r²SCAN+rVV10 gives Rb2Hg2PdCl8 [No. 12] a volume per atom of 27 Å³/atom. As measured, it has a volume of 27.85 Å³/atom (diffraction).
r²SCAN+rVV10 gives YBr3 (yttrium tribromide) [No. 176] a volume per atom of 30 Å³/atom.
DFT-r2SCAN gives NaCaAs [No. 129] a volume per atom of 25 Å³/atom.
HSE06+D3 gives BiAsO3 [P21/c] a volume per atom of 15 Å³/atom.
DFT-r2SCAN gives Th3Pt5 [No. 189] a volume per atom of 22 Å³/atom.
DFT-r2SCAN gives Na6CdO4 [No. 186] a volume per atom of 14 Å³/atom.
DFT-r2SCAN gives TlZn(CN)3 [R-3c] a volume per atom of 21 Å³/atom.
DFT-PBE predicts that Th7In9 [No. 38] has a volume per atom of 28 Å³/atom.
DFT-r2SCAN predicts that LiCaN [No. 62] has a volume per atom of 14 Å³/atom.
DFT-r2SCAN predicts that KCuIn2S4 [No. 119] has a volume per atom of 24 Å³/atom.
DFT-HSE06 gives ZrB2O4F2 [Fmm2] a volume per atom of 12 Å³/atom.
r²SCAN+rVV10 gives Al2TeS4 [No. 136] a volume per atom of 24 Å³/atom.
DFT-r2SCAN gives Na2NiP [P63/mmc] a volume per atom of 24 Å³/atom.
r²SCAN+rVV10 predicts that Dy4B7N7Cl12 [P3] has a volume per atom of 20 Å³/atom.
DFT-r2SCAN predicts that Pa4Ge3 [No. 220] has a volume per atom of 24 Å³/atom.
r²SCAN+rVV10 predicts that HfTeI [No. 2] has a volume per atom of 32 Å³/atom.
r²SCAN+rVV10 predicts that cristobalite-type boron orthophosphate has a volume per atom of 10 Å³/atom. As measured, it has a volume of 10.38 Å³/atom (diffraction).
DFT-r2SCAN predicts that ZnInAlO4 [R3m] has a volume per atom of 11 Å³/atom.
r²SCAN+U predicts that Ni3CoO4 [No. 139] has a volume per atom of 9 Å³/atom.
r²SCAN+rVV10 gives PuBr3-type dysprosium trichloride a volume per atom of 23 Å³/atom. Experimentally, it has a volume of 23.97 Å³/atom (diffraction).
DFT-r2SCAN predicts that BaIn2 [No. 191] has a volume per atom of 36 Å³/atom.
r²SCAN+rVV10 gives RbInGe [P63/mmc] a volume per atom of 34 Å³/atom.
DFT-r2SCAN gives LaCdSbO [P4/nmm] a volume per atom of 23 Å³/atom.
DFT-r2SCAN gives CaPtGa [Pnma] a volume per atom of 20 Å³/atom. In the lab, it shows a volume of 20.14 Å³/atom (diffraction).